KTiPCl (R3m); PBE; net magnetic moment 0.2 μB per atom
NaLaPb2O6 (Amm2); SevenNet-0 (machine-learned potential); lowest optical phonon at the zone centre (negative if imaginary) -135.1 cm⁻¹
Ta2O5 (Pmmn); PBE; energy relative to the Pmm2 structure -43.75 meV/atom
Ga2Al3Sb5 (Imm2), (100) biaxial strain, ε = -2.25%; r2SCAN (remark: doubtful); mean electron effective mass 0.17 electron masses
HfO2 (P42/nmc), -2% biaxial strain in the (110) plane; GW (G0W0@PBE); theoretical band gap 6.2 eV [measured: unstrained HfO2 (phase not stated): band gap = 5.68 eV]
MgZn4O5 (I-4m2); AM05; theoretical smallest direct gap 1.040 eV [measured: Zn0.8Mg0.2O (alloy, Fm-3m): smallest direct gap = 4.73 eV (film, abstract says band gap)]
PbZnSSe (P3m1), on the lattice of PbCdSSe; HSE06@PBE; theoretical smallest direct gap 2.397 eV
Ni3Fe (Fm-3m); EAM (force field); energy relative to the Pmmn structure 91.85 meV/atom
TaCoAl2 (Fmmm); PET-OMat-S (machine-learned potential); volume 15 Å³ per atom
Ga2In2AsSb3 (Pm); MACE-MPA-0 (machine-learned potential) (remark: without LO-TO splitting); highest zone-center phonon frequency 207 cm⁻¹
SnGe3O8 (C2/m), -0.5% [001] uniaxial strain; PET-OMat-S+D3(BJ) (machine-learned potential); energy relative to the unstrained cell 0.143 meV/atom; uniaxial stress, positive in tension -0.843 GPa
Zn2SeS (P3m1), -2% [11-20] uniaxial strain; PBEsol; mean transverse strain 0.577 %